DFT results

[HSE06@PBE] Ga₄TeSe₂S (P3m1): theoretical band-gap energy = 0.96 eV
[PBEsol] intermetallic HfPtAl₂ (Pmc2₁): theoretical band-gap energy = 0.00 eV
[HSE06@PBE] defect chalcopyrite In₂ZnTe₄: theoretical band-gap energy = 1.58 eV; vs experimental value: band gap = 1.4 eV (indirect, photoconductivity)
[PBEsol] rhombohedral TiBaO₃, -3% biaxial strain parallel to (0001): theoretical band-gap energy = 1.98 eV; vs experimental value: TiBaO3 (P4mm): band gap = 3.3 eV (n-type)
[PBE0] ScIn3O6 (R3): theoretical band-gap energy = 4.17 eV
[LDA (VWN)] antiperovskite RhFe₃N (Pm-3m): theoretical band-gap energy = 0.00 eV
[PBEsol] zirconium hafnium selenide Zr₂HfSe₆ (I4/mmm), at p = 6 GPa: theoretical band-gap energy = 0.00 eV
[PBE0@PBE] Zr₅SiN₈ (F-43m): theoretical band-gap energy = 2.55 eV
[PBE] IrO2 (P42/mnm), +0.5% biaxial strain in the (110) plane: theoretical band-gap energy = 0.00 eV; vs experimental value: unstrained IrO2 (rutile, P42/mnm): band gap = 0 eV (metallic, no gap)
[PBE0] ordered Ge₀.₂₅Si₀.₇₅ (P3m1), +2.4% biaxial strain parallel to (0001) (remark: doubtful: the step to a band edge, which was taken from another method's bands, may not hold here): theoretical band-gap energy = 1.59 eV
[PBEsol] Cu₃AsS₄ (P-43m): theoretical band-gap energy = 0.00 eV; vs experimental value: Cu3AsS4 (Pmn21): band gap = 1.24 eV
[HSE06@PBE] lutetium indium oxide LuIn₃O₆ (Cm): theoretical band-gap energy = 3.03 eV
[HSE06@PBE] ordered SnS₀.₆Se₁.₄ (Cm): theoretical band-gap energy = 1.24 eV
[GW (G0W0 from PBE)] magnesium chloride MgCl₂ (P-4m2): theoretical band-gap energy = 7.89 eV; vs experimental value: MgCl2 (R-3m): band gap = 9.2 eV
[HSE06@PBE] ordered In₀.₅Ga₁.₅O₃ (Cm), ε_[010] = +1.5%, uniaxial: theoretical band-gap energy = 3.22 eV; vs experimental value: In0.5Ga1.5O3 (alloy, monoclinic beta-Ga2O3 type (dominant), C2/m): band gap = 4.55 eV (film)
[HSE06@PBE] MoWS₂Se₂ (P-6m2), -1.5% biaxial strain parallel to (0001): theoretical band-gap energy = 1.27 eV; vs experimental value: MoWS2Se2 (alloy, P63/mmc): optical gap = 1.74 eV (nanostructure, UV-Vis absorbance)